Simulation summary

DFT (PBEsol) run on Hf3BN2 (Immm), -2.25% biaxial strain in the (001) plane finished: lowest optical phonon at the zone centre (negative if imaginary) = 132.8 cm⁻¹
hybrid DFT (HSE06) run on Ga6PSb5 (Pmm2), on the lattice of In6PSb5 finished: theoretical band gap = 0.00 eV
r²SCAN+D3(BJ) run on Sn2ZrSe6 (R-3) (remark: without LO-TO splitting) finished: highest zone-center phonon frequency = 249 cm⁻¹
DFT (r2SCAN) run on tetragonal BaCu₂O₂ (I4₁/amd), at a pressure of 3 GPa finished: lattice constant a = 5.625 Å, lattice constant c = 10.04 Å, density = 6.201 g/cm³, mean distance to the nearest neighbour = 1.981 Å, shortest distance from O to its first shell of neighbours = 1.827 Å, longest distance from O to its first shell of neighbours = 1.827 Å [measured: BaCu2O2 (I41/amd) at ambient pressure: a = 5.722, c = 10.064 Å (diffraction)]
N12 run on rhombohedral Hg₄ZnSeTe₄ (R3m) (remark: without LO-TO splitting) finished: highest zone-center phonon frequency = 176 cm⁻¹
DFT (LDA) run on tetragonal Zr₅Ru₃ (P4/mmm) finished: density of states within about 0.2 eV of the Fermi level = 0.692 states/eV per atom
PET-OMAD-S (machine-learned potential) run on tetragonal NaKS (P4/nmm) finished: volume = 27.0 Å³ per atom
DFT (PBEsol) run on Ba3Ti2O7 (I4/mmm) finished: volume = 14.0 Å³ per atom
DFT (r2SCAN) run on tetragonal Pd₅Al₇ (I4mm) finished: volume = 16.6 Å³ per atom
DFT (PBEsol) run on KRbTiF4Cl2 (Cm) finished: bulk modulus = 17 GPa
DFT (r2SCAN) run on Zn2OS (I-42d), -3.6% biaxial strain in the (100) plane finished: energy relative to the unstrained cell = 13.37 meV/atom, mean in-plane stress, positive in tension = -4.032 GPa
SevenNet-0 (machine-learned potential) run on orthorhombic Ti₄PdAg (Cmmm) finished: lowest optical phonon at the zone centre (negative if imaginary) = 44.66 cm⁻¹
DFT (r2SCAN) run on triclinic RbScC₂S₄O₂ (P-1) finished: formation energy = -1.15 eV per atom
AM05 run on hexagonal Ni₃ZnSi₂ (P6/mmm) finished: volume = 12.8 Å³ per atom
hybrid DFT (HSE06) run on orthorhombic Zr₂AuZn (Cmmm) finished: theoretical band gap = 0.00 eV
SevenNet-l3i5 (machine-learned potential) run on monoclinic TiNb₃B₄ (Cm) finished: shear modulus (Hill average) = 136.9 GPa, Young's modulus (Hill average) = 343.0 GPa, highest zone-centre vibration of the computed cell = 579.6 cm⁻¹, energy of mixing from NbB and TiB in the Cmcm structure = -8.266 meV/atom, Poisson's ratio (Hill average) = 0.252, longitudinal speed of sound in a polycrystal = 7.814 km/s